According to GGA-PBEsol, a (010)-oriented AuCuSn8 surface [C222] (11.6-Å-thick slab) has a density of electronic states g(E) within roughly 0.2 eV on either side of the Fermi level of 0.493 states/eV per atom.

According to r²SCAN+D3(BJ), a (100)-oriented In5P3Sb2 surface [Imm2] (8.6-Å-thick slab) has a calculated bandgap of 1.4 eV.

According to LDA+U, BaO6SrTiZr [Pmm2] has a conduction-band effective mass of 0.62 m_0.

According to GGA-PBE, a (111)-oriented fluorite CdF2 surface [Fm-3m] (9.5-Å-thick slab) has an electron affinity of 5.2 eV. Experiment gives CdF2 (fluorite, Fm-3m) an electron affinity of 4 eV (single crystal, photoemission yield).

According to LDA, Cd2Mg7Te10Zn [Pm] (remark: doubtful: it includes the strain energy of another functional's geometry) has a formation energy referenced to the R3m phases of CdZn4Te5 and CdMg4Te5 of 5.981 meV per atom.

According to GGA-PBE, a (001)-oriented rock-salt LuS surface [Fm-3m] (15.9-Å-thick slab) has a density of electronic states g(E) within roughly 0.2 eV on either side of the Fermi level of 0.344 states/eV per atom.

At the LDA level, a 2D form of BrMoTe4 [P-1] (1 monolayer) shows an electron affinity of 4.3 eV.

At the GGA-PBE level, a V_{Bi}^× center in a sheet of BiSbTe3 (cell size N_atoms = 20) (remark: doubtful: the moment doesn't fit the electron count, so bands are partly filled on this k-mesh) shows a net magnetic moment of the simulation cell (spin only) of 0.772 μ_B and a largest on-site spin moment of 0.055 μ_B.

At the SevenNet-0 (machine-learned potential) level, LaAu [Cmcm] shows an E_form of -0.8 eV per atom.

According to r²SCAN, AuGeK3Si3 [Pmn21] has a V/N of 30 Å³ per atom.

According to PET-MAD-S 1.6 (machine-learned potential), a Vac_{V}^× center in AlCV2 MAX phase (pure-element reservoirs, 32-atom supercell) has a formation energy E_f of 3.5 eV.

According to LDA, an As_{S} center (next to 3 Zr) in HfS2Se2Zr [P3m1] (1 of 8 replaced) has a calculated HOMO-LUMO gap of 0.000 eV.

At the HSE level, Cl3MgRb [P63/mmc] shows a calculated bandgap of 6.3 eV.

At the GGA-PBEsol level, a V_{C}^× center in C3GeSi4 [P-43m] (cell size N_atoms = 32) shows a density of electronic states g(E) within roughly 0.4 eV on either side of the Fermi level of 0.054 states/eV per atom.

According to GGA-PBEsol, the (100) surface of PdNiSi2 [Pmn21] (8.5 Å film) has a work function of 4.8 eV.

According to GGA-PBEsol, a Br_{O} center in O2Ti [P6222] (16.7% Br doping) has a net magnetic moment of the simulation cell (spin only) of 1 μ_B and a largest on-site spin moment of 0.364 μ_B.

According to GGA-PBE, a (100)-oriented GaIn2N3 surface [I-4m2] (3.4-Å-thick slab) has a valence band maximum below the vacuum level of 5.2 eV.

According to r²SCAN, a Te_{Br} center in wurtzite AgBr (1 of 24 replaced) has a net magnetic moment of the simulation cell (spin only) of 1 μ_B and a largest on-site spin moment of 0.186 μ_B.

At the non-SCC DFTB (tight binding) level, β-cristobalite O2Si [I-42d] shows a V/N of 14 Å³ per atom. Experimentally, O2Si (P3221) has a volume of 13.03 Å³/atom (diffraction).

According to GGA-PBE, a (110)-oriented fluorite-type Al2Pt surface [Fm-3m] (16.8-Å-thick slab) has an avg. NN distance r_NN of 2.548 Å, a film thickness measured between the outermost atomic centers of 14.59 Å and a minimum nearest-neighbour distance of 2.522 Å.

According to GGA-PBE, a (10-10)-oriented C8Rb surface [P6/mmm] (17.2-Å-thick slab) has a density of electronic states g(E) within roughly 0.2 eV on either side of the Fermi level of 0.376 states/eV per atom.

According to SevenNet-0+D3(BJ) (machine-learned potential), a 2D form of S3Sb2 [C2/m] (1 monolayer) has an E_form of -0.3 eV per atom.

At the GGA-PBEsol level, a (001)-oriented diamond cubic Si surface (hydrogen-terminated film, 5.4 Å thick) shows an electron affinity of 3.5 eV.

According to GGA-PBEsol, HfMoO5 [Cm] (remark: doubtful: the cells may differ in a second way, such as a distortion that only some of them made, so their differences needn't come from the stated change) has a calculated direct band gap of 0.801 eV.

According to HSE06+D3(BJ), a 2D form of S3Sb4Se3 [Pm] (1 monolayer) has a calculated bandgap of 1.6 eV. Measurements on S3Sb4Se3 (alloy, Pnma) find a band gap of 1.33 eV (nanostructure, optical absorption).

According to GGA-PBE, the (110) surface of Cu [Fm-3m] (3.8 Å film) has a work function of 4.3 eV. Experiment gives it a work function of 4.48 eV (single crystal, (110) face, photoelectric yield).

At the r²SCAN+SOC level, C3NbTa2 [C2/m] shows a density of electronic states g(E) within roughly 0.4 eV on either side of the Fermi level of 0.314 states/eV per atom.

At the r²SCAN+D3(BJ) level, a (100)-oriented Cd2SSe2Zn surface [I-4m2] (10.5-Å-thick slab) shows a valence band maximum below the vacuum level of 5.9 eV.

According to LDA, a (11-20)-oriented beta-ClCu surface (7.4-Å-thick slab) has a calculated direct band gap of 1.431 eV. In experiments on bulk ClCu (F-43m), the band gap is 3.4 eV.

According to PBE+D3(BJ), a sheet of InSbTe3 [R3m] (3 layers) has a cleaving energy of 0.5 J/m^2.

According to RPBE, the (110) surface of AlInN2 [P4/mmm] (8.8 Å film) has an electron affinity of 3.0 eV.

At the RPBE level, a (110)-oriented Al2CuRh surface [P4/mmm] (8.4-Å-thick slab) shows a calculated bandgap of 0.0 eV.